Calculated properties

RbAcTe₂ (#194) by optB86b-vdW → formation energy from the elements -1.5 eV/atom
AlSiCN (#156), +1.2% (0001) biaxial strain by r²SCAN50 → calculated electronic band gap 7.2 eV
TeAsCl (P3m1) by PET-MAD-S 1.6+D3(BJ) (machine-learned potential) → minimum optical phonon frequency ω_min at the Γ point (imaginary modes negative) 83.09 cm-1
YWN₃ (#63) by PBEsol → static dielectric constant 19
Mg₂Cd₂HgSe₅ (#44) by CAM-B3LYP+SOC → calculated lowest direct bandgap 4.167 eV
Hf₂MoAg (#225) by r2SCAN → formation energy from the elements 0.0 eV/atom
Sc2MgO4 (R3m) by PBEsol (remark: without LO-TO splitting) → highest-frequency Γ mode without LO–TO splitting 650 cm-1
HfTaCS (#187) by PBEsol → minimum optical phonon frequency ω_min at the Γ point (imaginary modes negative) 76.45 cm-1, phonon contribution to the basal-plane electrical resistivity at 300 K 20.57 μΩ cm, phonon resistivity ρ_ph parallel to c at T = 300 K 46.73 μΩ cm, e-ph coupling constant 0.560, electronic mean free path at T = 300 K 5.205 nm
Sc₂GaAl₃P₆ (#157) by PET-OMat-S+D3(BJ) (machine-learned potential) → K_0 78 GPa
Ti₆PdSn (#200) by r2SCAN → calculated density 6.285 g cm⁻³, average nearest-neighbor distance 2.577 Å, unit-cell parameter a 5.135 Å, mean distance d_avg of the 12 nearest atoms from the Sn site 2.890 Å
MgScPdNi (#216) by PBEsol → elastic tensor component C44 54.01 GPa, Drude plasma energy ħω_p averaged over directions 6.342 eV, orientation-averaged ρλ product 7.609 10⁻¹⁶ Ω m², Poisson's ratio ν_H in the Hill approximation 0.359, isotropic aggregate V_P 5.013 km/s, isotropic aggregate V_S 2.353 km/s
MgZnSe₂ (#51) by HLE17 (remark: doubtful) → hole eff. mass (directional harmonic avg.) 0.436 mₑ
SrCa₄CdSe₆ (#12), -2.4% (010) biaxial strain by r2SCAN → average volume per atom 26 Å3/atom
fluorite-type cobalt disilicide, +2% (001) biaxial strain by OFR2 → average volume per atom 13 Å3/atom; vs expt.: unstrained CoSi2 (Fm-3m): volume 12.87 Å³/atom (diffraction)
Ru₅Pt₃ (#187) by HSE06 → density of states N(E) averaged over approximately E_F ± 0.2 eV 0.859 states/eV per atom
MgCdRh2N2 (P4/mmm) by HSE12s → average volume per atom 13 Å3/atom
BaAgGe₃ (#42) by PBEsol → average volume per atom 22 Å3/atom
InGaP₂O₈ (#5) by PBEsol → average volume per atom 15 Å3/atom
BaYZn₄ (#71), using the CaYZn₄ cell parameters by PBEsol (remark: without LO-TO splitting) → highest-frequency Γ mode without LO–TO splitting 199 cm-1
In3Ga4P7 (R3m) by PET-OMat-S+D3(BJ) (machine-learned potential) → G_VRH 37.74 GPa, VRH Young's modulus 96.44 GPa, elastic tensor component C11 127.1 GPa, elastic tensor component C12 45.55 GPa, elastic tensor component C13 39.66 GPa, elastic tensor component C33 148.2 GPa
BaSrZnTeO₆ (#8) by r²SCAN+D4 → formation energy from the elements -2.3 eV/atom
CaRu2Sb2 (I4/mmm) by PBEsol+SOC (remark: doubtful: it includes the strain energy of another functional's geometry) → formation energy from the elements -0.3 eV/atom
Zr₂AuAg (#99) by PBEsol → formation energy from the elements -0.4 eV/atom
zinc-blende cadmium selenide (#216) by PBEsol → hole eff. mass (directional harmonic avg.) 0.124 mₑ, G_VRH 15.38 GPa, VRH Young's modulus 42.04 GPa, elastic tensor component C11 64.06 GPa, elastic tensor component C12 46.51 GPa, elastic tensor component C44 22.39 GPa; vs expt.: CdSe (F-43m): Young's modulus 53 GPa (film, on GaSb (211)B substrate, nanoindentation); CdSe (P63mc): hole mass 0.6 m_e (density-of-states), shear modulus 15.3 GPa